{"formula": "ordered Mg0.375Cd0.5Hg0.125Se", "sg": "Pm, #6", "case": "(010)-plane biaxial strain: +1%", "xc": "B3LYP", "calculated band gap [eV]": 2.16}
{"formula": "ordered Mg0.125Hg0.375Zn0.5S", "sg": "Pm, #6", "xc": "SevenNet-0 (machine-learned potential)", "lowest optical phonon at the zone centre (negative if imaginary) [cm⁻¹]": 27.00}
{"formula": "B4SbP3", "sg": "P-43m, #215", "case": "(110)-plane biaxial strain: +1%", "xc": "DFT (PBE)", "density [g/cm³]": 3.976, "mean distance to the nearest neighbour [Å]": 2.036, "shortest distance from B to its first shell of neighbours [Å]": 2.013, "longest distance from B to its first shell of neighbours [Å]": 2.197, "strain normal to the (110) plane [%]": -0.270}
{"formula": "GaAlO3", "sg": "Cm", "xc": "DFT (PBEsol)", "volume [Å³/atom]": 10.0}
{"formula": "IrAl2", "sg": "P4/mmm", "case": "+1% biaxial strain in the (001) plane", "xc": "r2SCAN meta-GGA", "calculated band gap [eV]": 0.00}
{"formula": "ordered W0.5Mo0.5O3", "sg": "P21, #4", "xc": "PET-MAD-S 1.6 (machine-learned potential)", "lowest optical phonon at the zone centre (negative if imaginary) [cm⁻¹]": 64.23}
{"formula": "GaBN2", "sg": "P3m1", "xc": "DFT (PBEsol)", "volume [Å³/atom]": 8.6}
{"formula": "VMo2CrN4", "sg": "P-6m2", "xc": "DFT (PBEsol)", "density of states within about 0.2 eV of the Fermi level [states/eV per atom]": 0.464}
{"formula": "lithium scandium tantalum sulfide (Li2ScTaS4)", "sg": "P2/m, #10", "xc": "DFT (PBE)", "energy of formation [eV/atom]": -1.41}
{"formula": "Al3PSb2", "sg": "P3m1, #156", "case": "lattice fixed to that of Al3AsSb2", "xc": "DFT (PBEsol)", "elastic constant C44 [GPa]": 25.51}
{"formula": "titanium chromium molybdenum nitride (Ti3CrMo2N6)", "sg": "P-6, #174", "xc": "DFT (PBEsol)", "lattice constant a [Å]": 5.000, "lattice constant c [Å]": 5.531, "density [g/cm³]": 6.538, "mean distance to the nearest neighbour [Å]": 1.987}
{"formula": "Fe-Co-Ni compound FeCoNi2", "sg": "R3m, #160", "case": "under an applied pressure of 3 GPa", "xc": "EAM (force field)", "volume [Å³/atom]": 11.1}
{"formula": "TiSiC2", "sg": "P63mc, #186", "xc": "DFT (PBE)", "volume [Å³/atom]": 11.8}
{"formula": "GeHfO4", "sg": "P321, #150", "xc": "MACE-MPA-0 (machine-learned potential)", "lowest optical phonon at the zone centre (negative if imaginary) [cm⁻¹]": -34.50}
{"formula": "TiO2(B)", "sg": "C2/m", "case": "+2% uniaxial strain along [010], other dimensions held", "xc": "GFN1-xTB (tight binding)", "mean electron mass [m_e]": 2.62, "expt.": "unstrained TiO2 (anatase, I41/amd): electron mass = 1 m_e (approximate)"}
{"formula": "Ag-Cu-Al compound AgCuAl", "sg": "Imm2, #44", "case": "lattice fixed to that of NiCuAl", "xc": "LDA (VWN)", "density of states within about 0.2 eV of the Fermi level [states/eV per atom]": 0.209, "mean Fermi velocity [10⁵ m/s]": 11.63}
{"formula": "Ta2Nb3As5", "sg": "R-3m", "xc": "PET-OMAD-S (machine-learned potential)", "bulk modulus [GPa]": 152}
{"formula": "ordered Si3.5Ge0.5C3", "sg": "R3m, #160", "xc": "r2SCAN+rVV10", "remark": "doubtful: the k-mesh, or the interpolation on it, may be too coarse", "density of states within about 0.4 eV of the Fermi level [states/eV per atom]": 0.113}
{"formula": "Ge4SSe3", "sg": "Pm", "case": "-0.8% biaxial strain in the (001) plane", "xc": "rev-vdW-DF2", "longest distance from Ge to its first shell of neighbours [Å]": 2.605, "strain normal to the (001) plane [%]": 0.274}
{"formula": "VSeO5", "sg": "Pnma", "xc": "r2SCAN meta-GGA", "remark": "doubtful: it includes the strain energy of another functional's geometry", "energy of formation [eV/atom]": -1.41}
{"formula": "brannerite-type ZnV2O6", "sg": "C2/m", "xc": "PET-OMAD-S (machine-learned potential)", "volume [Å³/atom]": 10.9, "expt.": "ZnV2O6 (C2): volume = 11.07 Å³/atom (diffraction)"}
{"formula": "lanthanum rhodium indium antimonide (LaRh2InSb)", "sg": "I4mm, #107", "xc": "LAK", "remark": "doubtful: it includes the strain energy of another functional's geometry", "energy of formation [eV/atom]": -0.69}
{"formula": "ReO3-type WO3", "case": "+2% [001] uniaxial strain, lateral dimensions fixed", "xc": "MACE-MPA-0 (machine-learned potential)", "remark": "without LO-TO splitting", "top optical phonon [cm-1]": 565}
{"formula": "BiSb3Se6", "case": "sheet", "xc": "DFT-LDA", "remark": "doubtful: the cells may differ in a second way, such as a distortion that only some of them made, so their differences needn't come from the stated change", "electron affinity [eV]": 4.01}
{"formula": "magnesium cadmium tungsten selenide (Mg2CdWSe6)", "sg": "Imm2, #44", "xc": "TPSS", "remark": "doubtful: it includes the strain energy of another functional's geometry", "energy of formation [eV/atom]": -0.47}
{"formula": "potassium lanthanum tin oxide (KLaSn2O6)", "sg": "P4/mmm, #123", "xc": "vdW-DF", "mean electron mass [m_e]": 0.22}
{"formula": "NiAs-type AlP", "sg": "P63/mmc", "case": "+0.5% biaxial strain in the (0001) plane", "xc": "DFT (PBEsol)", "lowest optical phonon at the zone centre (negative if imaginary) [cm⁻¹]": 184.3}
{"formula": "C14 TiMn2", "case": "(0001)-plane biaxial strain: +1.2%", "xc": "DFT (PBE)", "lattice constant a [Å]": 4.793, "lattice constant c [Å]": 7.745, "density [g/cm³]": 6.798, "mean distance to the nearest neighbour [Å]": 2.481, "shortest distance from Mn to its first shell of neighbours [Å]": 2.315, "longest distance from Mn to its first shell of neighbours [Å]": 2.479, "expt.": "unstrained TiMn2 (MgZn2 type (C14), P63/mmc): a = 4.826, c = 7.924 Å"}
{"formula": "CrNbCSi", "sg": "R3m, #160", "case": "(0001)-plane biaxial strain: +2%", "xc": "DFT (PBE)", "net moment [μB/atom]": 0.43}
{"formula": "chromium aluminum arsenide (Cr2AlAs)", "sg": "P21, #4", "case": "(100)-plane biaxial strain: -3%", "xc": "rSCAN", "net moment [μB/atom]": 0.57}
{"formula": "Mg4As2S", "sg": "P-6m2", "xc": "r2SCAN meta-GGA", "volume [Å³/atom]": 26.0}
{"formula": "ZnTlGaO4", "sg": "R3m", "case": "on the lattice of ZnTlAlO4", "xc": "DFT (PBE)", "mean distance to the nearest neighbour [Å]": 1.999, "mean distance from the Ga site to its 5 nearest neighbours [Å]": 1.947}